First-principles data

## SiC (C2/m), -3.6% uniaxial strain along [100]
GFN1-xTB (tight binding) results
remark: without LO-TO splitting
highest phonon wavenumber at q = 0 (without LO–TO splitting): 913 cm⁻¹
observed: unstrained SiC (3-layer polytype, F-43m): highest zone-centre phonon 795 cm⁻¹ (Raman)

## orthorhombic Nb3Cu2AuZn6 (Cmmm, orthorhombic)
hybrid DFT (HSE06) results
electronic DOS in a window of about ±0.4 eV centered on the Fermi energy: 0.320 states/eV per atom
ΔH_mix relative to NbCuZn2 (P4/mmm) and NbAuZn2 (P4/mmm): -6.534 meV per atom